Cs4RhCuC4 (P-3m1)
functional: GGA-PBE
calculated E_g (direct): 1.004 eV

HfSnSeS3, free-standing 2D crystal, +1.6% in-plane uniaxial strain perpendicular to the shortest lattice vector
functional: HSE06 hybrid DFT
calculated E_g (direct): 0.994 eV

rutile SnO2 (P42/mnm), +1% biaxial strain in the (001) plane
functional: PBE0@PBE
calculated E_g (direct): 3.441 eV
measured: unstrained SnO2 (rutile, P42/mnm): band gap = 3.59 eV

Cd4HgTe5 (#44), +1.5% strain applied along the [100] axis
functional: DFT-LDA
calculated E_g (direct): 0.338 eV
measured: unstrained Cd4HgTe5 (alloy, F-43m): band gap = 1.05 eV (300 K, optical transmission)

Ge2SbInTe5 (#156), in the unit cell of Ge2SbGaTe5
functional: HSE06 hybrid DFT
calculated E_g (direct): 0.893 eV

PX-phase PbTiO3, +2.4% equibiaxial strain in (001)
functional: r2SCAN meta-GGA
calculated E_g (direct): 2.745 eV

MgZnGa4O8 (#216), in the unit cell of MgZnAl4O8
functional: GGA-PBE
calculated E_g (direct): 3.492 eV
measured: unstrained MgZnGa4O8 (alloy, Fd-3m): band gap = 4.75 eV (optical absorption)

HfZr2TiO8 (#82), +1% strain applied along the [001] axis
functional: GGA-PBE
calculated E_g (direct): 3.530 eV

elpasolite Cs2LiYCl6 (#225)
functional: HSE06@PBE
calculated E_g (direct): 6.560 eV
measured: band gap = 7.5 eV (estimate from optical spectroscopy)

Li2MgSb2O7 (#139), under an applied pressure of 9 GPa
functional: GGA-PBE
calculated E_g (direct): 2.236 eV

Sb2Se2Te, free-standing 2D crystal, in-plane strain: +0.8%, biaxial
functional: HSE06@PBE
calculated E_g (direct): 1.270 eV

PbSn2C3 (#156), -1% strain applied along the [0001] axis
functional: GGA-PBEsol
remark: doubtful: the gap is so narrow that the bands may be crossed or inverted
calculated E_g (direct): 0.114 eV

Ga2AlB3N6 (R3), at 1.5 GPa
functional: HSE06@PBE
calculated E_g (direct): 3.202 eV

MgZnO2 (#12)
functional: r2SCAN meta-GGA
calculated E_g (direct): 3.013 eV
measured: MgZnO2 (alloy, P63mc): band gap = 4.5 eV (film)

BaSb2O6 (P-31m)
functional: HSE06 hybrid DFT
calculated E_g (direct): 4.775 eV

HfSiO4 (Fmmm), -2.4% uniaxial strain along [010]
functional: HSE06@PBE
calculated E_g (direct): 5.978 eV